Computed values

Q: What does r2SCAN+rVV10 give for MoHf2O7 (Cc, No. 9)?
A: The volume is 11.6 Å³/atom.

Q: What does r2SCAN give for NbTiBa2O6 (I41/amd, No. 141)?
A: The volume is 13.3 Å³/atom.

Q: What does r2SCAN+rVV10 give for PtSbPS4 (P21/m, No. 11)?
A: The volume is 21.3 Å³/atom.

Q: What does r2SCAN+rVV10 give for CrMn2SbS6 (P-3m1, No. 164)?
A: The volume is 18.9 Å³/atom.

Q: What does r2SCAN+rVV10 give for VWN3 (Pca21)?
A: The volume is 10.2 Å³/atom.

Q: What does r2SCAN+D4 give for HgSb2 (I4122, No. 98)?
A: The volume is 31.8 Å³/atom.

Task: estimate the HSEsol result for CsP2N3F2 (P4332).
Answer: volume 17.3 Å³/atom

Task: estimate the r2SCAN result for Hf3YN3 (P21/m, No. 11).
Answer: volume 14.0 Å³/atom

Q: What does r2SCAN+U give for TiMnLa2O6 (P21/c, No. 14)?
A: The volume is 12.8 Å³/atom.

Q: What does r2SCAN give for AlPO4 (Pnma, No. 62)?
A: The volume is 17.6 Å³/atom.
Experiment gives AlPO4 (P3121) a volume of 12.86 Å³/atom (diffraction).

Q: What does r2SCAN+U+rVV10 give for Sn2CrO6 (P21/c, No. 14)?
A: The volume is 11.1 Å³/atom.

Task: estimate the r2SCAN+U result for CuCoScF7 (Cmc21).
Answer: volume 14.2 Å³/atom

Q: What does r2SCAN give for Be2Rh3As (P-3m1, No. 164)?
A: The volume is 12.0 Å³/atom.

Task: estimate the r2SCAN result for NaCu2F6 (C2/m).
Answer: volume 12.2 Å³/atom

Q: What does r2SCAN give for AuCu2Ge (P63/mmc, No. 194)?
A: The volume is 15.1 Å³/atom.

Q: What does r2SCAN+rVV10 give for Ag4P3 (P1, No. 1)?
A: The volume is 18.1 Å³/atom.

Q: What does r2SCAN+rVV10 give for SnMnBi2S6 (C2/m, No. 12)?
A: The volume is 23.2 Å³/atom.

Q: What does r2SCANh give for Mn5Zn3O8 (I-43m, No. 217)?
A: The volume is 12.5 Å³/atom.

Task: estimate the r2SCAN result for SnAgLi2Ge (Imma, No. 74) (without spin polarization).
Answer: volume 19.0 Å³/atom

Q: What does r2SCAN+rVV10 give for VCsN2 (Fd-3m, No. 227)?
A: The volume is 17.8 Å³/atom.

Task: estimate the r2SCAN+rVV10 result for CaPbTe2 (R-3m) (no spin).
Answer: volume 33.4 Å³/atom

Task: estimate the r2SCAN result for MnTi6Ge (Pm-3, No. 200).
Answer: volume 16.2 Å³/atom

Q: What does r2SCAN give for Al4LaSi3 (P-3, No. 147)?
A: The volume is 21.6 Å³/atom.

Task: estimate the r2SCAN+rVV10 result for NbPTe3Se (Cmmm, No. 65).
Answer: volume 24.6 Å³/atom

Task: estimate the r2SCAN result for Te2S5 (P212121, No. 19).
Answer: volume 27.1 Å³/atom

Q: What does r2SCAN give for In3La2N5 (Pmn21, No. 31)?
A: The volume is 16.9 Å³/atom.

Q: What does r2SCAN give for GaBS3 (R-3c, No. 167)?
A: The volume is 17.1 Å³/atom.

Task: estimate the r2SCAN result for Mo2TaC2 (P63/mmc, No. 194).
Answer: volume 12.1 Å³/atom

Task: estimate the r2SCAN+D4 result for Sb4As2Te3 (P-3m1, No. 164).
Answer: volume 29.6 Å³/atom

Task: estimate the r2SCAN+rVV10 result for ordered Hg0.4Zn0.6Te (I-42d, No. 122).
Answer: volume 30.5 Å³/atom

Task: estimate the r2SCAN result for Cu3YO6 (P63mc, No. 186).
Answer: volume 11.4 Å³/atom

Task: estimate the r2SCAN result for BiTaO4 (P-1).
Answer: volume 13.6 Å³/atom
When BiTaO4 (Pnna) is measured, the volume is 13.72 Å³/atom (diffraction).